First-principles data

hybrid DFT (HSE06) run on CsRb3IrCuC4 in P3m1, (11-20) surface, 10.9 Å film finished: valence band maximum below the vacuum level = 2.16 eV
DFT-LDA run on (100)-oriented ordered Hf0.5Ti0.5O2 surface in I-4m2, no. 119, film thickness 7.8 Å finished: valence band maximum below the vacuum level = 7.00 eV
DFT (r2SCAN) run on sodium tetrachlorobismuthate (NaBiCl4) in C2/m, no. 12, 2D sheet, N = 2 layers finished: valence band maximum below the vacuum level = 7.85 eV
DFT (r2SCAN) run on aluminum antimonide (AlSb), (110) surface plane, film thickness 6.5 Å finished: valence band maximum below the vacuum level = 5.16 eV; vs experiment: ionisation energy 5.22 eV ((110) face)
DFT (PBEsol) run on Al5PAs4 in Imm2, (100) surface, 8.0 Å film finished: valence band maximum below the vacuum level = 5.47 eV
PBE+D3(BJ) run on Bi4O4Cl3Br in Amm2, no. 38, 2D sheet, 1L finished: valence band maximum below the vacuum level = 7.35 eV
r2SCAN+D3(BJ) run on Cd2ZnSSe2 in I-4m2, (100) surface, 10.5 Å film finished: valence band maximum below the vacuum level = 5.92 eV
DFT-LDA run on (11-20)-oriented ordered GaP0.6As0.4 surface in R3m, no. 160, film thickness 3.9 Å finished: valence band maximum below the vacuum level = 5.52 eV
HSE06@PBE run on (11-20)-oriented BaPbSSe surface in R3m, no. 160, film thickness 6.8 Å finished: valence band maximum below the vacuum level = 4.51 eV
DFT-LDA run on germanium (Ge), (111) surface plane, H-terminated 6.6 Å slab finished: valence band maximum below the vacuum level = 4.19 eV
DFT (PBEsol) run on ZnTe in F-43m, (110) surface, 17.5 Å film finished: valence band maximum below the vacuum level = 5.21 eV; vs experiment: ionisation energy 5.76 eV ((110) face)
PBE+D3(BJ) run on (010)-oriented In2GaSb2As surface in Cm, no. 8, film thickness 6.7 Å finished: valence band maximum below the vacuum level = 4.65 eV